Calculated properties

According to PBE+D3, a (0001)-oriented surface of dhcp aluminum (P6₃/mmc) (4.6 Å thick film) has a D(E) averaged from about 0.2 eV below to about 0.2 eV above EF of 0.603 states/eV per atom.
At the DFT-r2SCAN level, L10 AuPd shows a mean Fermi velocity ⟨vF⟩ of 5.838 10⁵ m/s.
At the PBE+D3(BJ) level, a (001)-oriented surface of ordoñezite (zinc antimonate) (9.3 Å thick film) shows an electron affinity χ of 6.28 eV.
At the DFT-PBE level, a (112̄0)-oriented surface of Hg₂S₂SeZn (P3m1) (8.3 Å thick film) shows a calculated band gap of 1.00 eV.
At the PBE+D3(BJ) level, 4H-cadmium iodide shows a conduction-band effective mass of 0.44 m0.
At the DFT-PBE level, a (001)-oriented surface of PdSn₄ (Ccce) (13.1 Å thick film) shows a work function Φ of 4.21 eV.
At the DFT-PBE level, a (112̄0)-oriented surface of ClFHNa (R3m) (4.1 Å thick film) shows a vertical distance between the film's topmost and bottommost nuclei of 2.666 angstrom and a closest atom–atom distance of 1.031 angstrom.
At the r2SCAN+D3(BJ) level, a neutral missing Te atom (v_Te) (site 2 of 3) in ordered Sb₂Se₀.₅Te₂.₅ (P1̄) (pure-element reservoirs, 30-atom supercell) (remark: doubtful: it includes the strain energy of another functional's geometry) shows a formation energy of 1.37 eV.
At the DFT-PBEsol level, a (112̄0)-oriented surface of ordered Hg₀.₈Zn₀.₂Se (R3m) (6.4 Å thick film) shows a calculated smallest direct gap of 0.825 eV.
At the r2SCAN+rVV10 level, a 2D sheet of SeTeW (R3m) (3 monolayers) (remark: doubtful) shows an ionisation energy of 5.49 eV.
According to r2SCAN+D3(BJ)-ATM, C₆MoSi₂Ti₃ (C2) has a mean atomic volume of 12.1 Å3/atom.
At the DFT-PBEsol level, a (100)-oriented surface of GeNi₂Y₂ (Immm) (4.1 Å thick film) shows a work function Φ of 3.37 eV.
According to DFT-r2SCAN, the (101) surface of C16 Zr2Ni (I4/mcm) (6.1 Å film) (remark: doubtful: it includes the strain energy of another functional's geometry) has a surface energy of 1.85 J/m^2.
At the MACE-MPA-0 (machine-learned potential) level, Al₇BN₈ (P3m1) shows a mean atomic volume of 10.0 Å3/atom.
According to DFT-PBEsol, the (11-20) surface of VNbN2 (P3m1) (6.2 Å film) (remark: doubtful) has a D(E) averaged from about 0.2 eV below to about 0.2 eV above EF of 0.402 states/eV per atom.
At the DFT-PBE level, Cs2Ni3Se4 (Fmmm) shows a mean atomic volume of 28.5 Å3/atom.
At the DFT-PBE level, a (110)-oriented surface of BiGa₂Sb (I4̄2d) (4.5 Å thick film) shows a calculated smallest direct gap of 1.165 eV.
According to revTPSS, ZnAlInSe4 (I-4) has a calculated widest gap in the density of states around EF of 1.782 eV and a calculated occupied-unoccupied gap of 1.782 eV.
At the DFT (LDA) level, a (0001)-oriented surface of dhcp cobalt (6.0 Å thick film) (remark: doubtful: it includes the strain energy of another functional's geometry) shows a surface energy of 2.77 J/m^2. As measured, Co (phase not stated) has a mean surface energy of 2.282 J/m² (high temperature, printed temperature unit doubtful).
According to DFT-PBEsol, a (010)-oriented surface of B27 titanium monosilicide (9.1 Å thick film) has a mean nearest-neighbor separation of 2.442 angstrom, a vertical distance between the film's topmost and bottommost nuclei of 7.442 angstrom and a closest atom–atom distance of 2.368 angstrom.
According to PET-MAD-S 1.6 (machine-learned potential), Au3In (Pmmn) has a mean atomic volume of 18.7 Å3/atom. When Au3In (Pmmn) is measured, the volume is 17.98 Å³/atom (diffraction).
At the DFT-PBEsol level, AlGaInO₆Sc (R3) shows a theoretical density of 5.520 g/cc, a mean nearest-neighbor separation of 1.965 angstrom, a lattice parameter a of 5.169 angstrom, a lattice constant c of 13.75 angstrom, a mean separation ⟨d⟩ between aluminum and its 6 closest neighbors of 1.943 angstrom and a mean separation ⟨d⟩ between scandium and its 6 closest neighbors of 2.109 angstrom.
According to r2SCAN+rVV10, ordered Sn₀.₅Si₀.₅S₂ (P4̄m2) has a calculated widest gap in the density of states around EF of 1.684 eV and a calculated occupied-unoccupied gap of 1.684 eV.
At the DFT-PBEsol level, a (001)-oriented film of Nb (niobium) (roughly 12 Å in thickness, outermost Nb sites occupied by Mo) (remark: doubtful) shows a magnetic moment of 0.06 μB per atom.